Calculated properties

compound	space group	theory	result	observed
hexagonal ZrCl$_3$	P6$_3$/mcm, no. 193	r2SCAN+rVV10	lattice parameter a 6.343 Å; lattice parameter c 6.016 Å	a = 6.384, c = 6.134 Å (powder, Guinier X-ray diffraction)
cubic TiNiSb	F$\bar{4}$3m, no. 216	revTPSS	lattice parameter a 5.873 Å	a = 5.878 Å (diffraction)
cubic Mo	Im$\bar{3}$m, no. 229	PBE0	lattice parameter a 3.138 Å	a = 3.147 Å (bcc, powder, 298 K, filings annealed 1000 C for 3 h)
trigonal Cs$_3$Sb$_2$Br$_9$	P$\bar{3}$m1, no. 164	revTPSS	lattice parameter a 8.079 Å; lattice parameter c 9.846 Å	a = 7.902, c = 9.712 Å (layered vacancy-ordered perovskite, 300 K, powder XRD)